DFT results

## ordered PbSe0.5Te0.5 [Pm], under biaxial strain of +1.5% in the (010) plane
DFT-r2SCAN results
calculated smallest direct gap: 0.921 eV
measured: unstrained PbSe0.5Te0.5 (alloy, Fm-3m): band gap = 0.3 eV (300 K, optical gap)

## TiWC2 [Pmm2]
MACE-MPA-0 (machine-learned potential) results
remark: without LO-TO splitting
maximum zone-center phonon frequency (no LO-TO splitting): 601 cm⁻¹

## WMoSTe3 [P3m1], -1.2% biaxial strain in the (0001) plane
rev-vdW-DF2 results
lattice constant a: 3.399 Å
lattice constant c: 13.70 Å
density: 8.418 g/cm³
mean nearest-neighbour distance: 2.629 Å
minimum distance from Mo to its nearest neighbors: 2.447 Å
distance from molybdenum to the furthest atom in its first coordination sphere: 2.728 Å

## GaCrS2I2, two-dimensional (2D) nanosheet
DFT-HSE06 results
magnetic moment per atom: 0.5 μB per atom

## ordered W0.5Mo0.5Te2 [P-6m2]
r2SCAN+rVV10 results
remark: without LO-TO splitting
maximum zone-center phonon frequency (no LO-TO splitting): 292 cm⁻¹

## chalcopyrite ZnSnAs2 [I-42d]
DFT-r2SCAN results
remark: doubtful: it includes the strain energy of another functional's geometry
formation energy per atom: -0.3 eV/atom
measured: formation enthalpy = -58.6 kJ/mol

## MgS [Fm-3m], on the lattice of MgSe
DFT-PBEsol results
mean nearest-neighbour distance: 2.725 Å
average distance from the S site to its 6 nearest neighbors: 2.725 Å

## Nb2TaZr2N5 [Imm2], +3% uniaxial deformation along [100]
DFT-r2SCAN results
average DOS within approximately ±0.2 eV of the Fermi level: 0.366 states/eV per atom
tension-positive uniaxial stress: 9.302 GPa